scandium titanium nitride (ScTiN) (Pnma)
functional: r2SCAN meta-GGA
bulk modulus: 129 GPa

Ce4FeO10 (P2/c)
functional: r²SCAN+U
nearest neighbours (Fe–O): 1.98 Å
nearest neighbours (Ce–O): 2.34 Å

alpha-MnO2
functional: r²SCAN+U
volume: 11.3 Å³/atom
lab value: volume 11.43 Å³/atom (diffraction)

CaLa5In3 intermetallic (P-62m)
functional: r2SCAN meta-GGA
states at the Fermi level: 0.36 per eV per atom

InSb2Se4Cl (C2/m)
functional: r²SCAN+rVV10
field gradient Vzz (In): -9.34 ×10²¹ V/m²
field gradient's asymmetry (In): 0.43
quadrupole coupling size (In): 174 MHz
highest NQR line (In): 28.6 MHz
field gradient Vzz (Cl): -7.82 ×10²¹ V/m²
field gradient's asymmetry (Cl): 0.66

Fe2Ni2PdPt2 intermetallic (C2/m)
functional: r2SCAN meta-GGA
states at Fermi level with spin-orbit coupling: 0.83 per eV per atom

rubidium bismuth cobalt fluoride (RbBiCoF6) (P3)
functional: r²SCAN+U shifted to the HSE06 gap
refractive index at 589 nm (across c): 1.61
refractive index at 589 nm (along c): 1.55

Hf2Mn (Fd-3m)
functional: r2SCAN meta-GGA
log moment slope with log volume: 1.55
hydrostatic bulk modulus: 98.3 GPa